PtS (space group P42/mmc), at 3 GPa
functional: GGA-PBEsol
atomic volume: 18 A^3/atom
lab value: PtS (P42/mmc) at ambient pressure: volume 18.36 Å³/atom (diffraction)

GaAl3Ca4As4O4 (space group P1, No. 1)
functional: HSE06
atomic volume: 19 A^3/atom

Cu2Ta3 (space group I4/mmm, No. 139)
functional: optB86b-vdW
atomic volume: 16 A^3/atom

V2MoN3 (space group R32)
functional: r²SCAN-L
atomic volume: 9 A^3/atom

Nb4B2SnTe (space group P-6m2, No. 187)
functional: r²SCAN
atomic volume: 17 A^3/atom

β-lead(IV) oxide, uniaxial strain ∥ [100]: +0.75%
functional: MACE-MPA-0 (machine-learned potential)
atomic volume: 15 A^3/atom
lab value: unstrained PbO2 (P42/mnm): volume 13.88 Å³/atom (diffraction)

Ga2SeTe2 (space group Imm2)
functional: r²SCAN
atomic volume: 30 A^3/atom

MgCaSi2Ge (space group Pm, No. 6)
functional: r²SCAN+D3(BJ)
atomic volume: 23 A^3/atom

TiGeO4 (space group Cmmm)
functional: mBEEF
atomic volume: 10 A^3/atom

CsK2InCl6 (space group R3), -2% biaxial strain in the (0001) plane
functional: GGA-PBEsol
atomic volume: 33 A^3/atom

MgSnBr6 (space group R-3), -3% biaxial strain in the (0001) plane
functional: r²SCAN
atomic volume: 28 A^3/atom

Au2PdLa (space group R3m, No. 160)
functional: SevenNet-l3i5 (machine-learned potential)
atomic volume: 23 A^3/atom

cubic spinel cadmium indium oxide, uniaxial strain ∥ [001]: +1%
functional: GGA-PBEsol
atomic volume: 14 A^3/atom
lab value: unstrained CdIn2O4 (Fd-3m): volume 13.75 Å³/atom (diffraction)

FrScTe2 (space group P63/mmc)
functional: rVV10
atomic volume: 37 A^3/atom

Sn2Si3C3 (space group Pm, No. 6), (100) in-plane biaxial strain of +0.5%
functional: PET-MAD-S 1.6 (machine-learned potential)
atomic volume: 16 A^3/atom

AgSF6 (space group Fm-3m, No. 225)
functional: LDA
atomic volume: 16 A^3/atom

Al4Ga3InLa2 (space group Amm2, No. 38)
functional: LDA
atomic volume: 20 A^3/atom

GaMnTi (space group I4mm, No. 107)
functional: PET-OMat-S (machine-learned potential)
atomic volume: 14 A^3/atom

Sn7Ge3PbSi (space group P3m1, No. 156)
functional: HSE12
atomic volume: 31 A^3/atom

AlCoBa2 (space group R3m, No. 160)
functional: GGA-PBEsol
atomic volume: 34 A^3/atom

InWZr2 (space group P4/mmm, No. 123)
functional: HISS
atomic volume: 20 A^3/atom

Zr2BS MAX phase
functional: LDA
atomic volume: 16 A^3/atom

ZnCa3O4 (space group Cmmm, No. 65), uniaxial strain ∥ [001]: -1.6%
functional: rigid-ion Morse (force field)
atomic volume: 12 A^3/atom

perovskite lanthanum scandium oxide, (001) in-plane biaxial strain of -0.8%
functional: SCAN+rVV10
atomic volume: 13 A^3/atom
lab value: unstrained LaScO3 (Pnma): volume 13.31 Å³/atom (diffraction)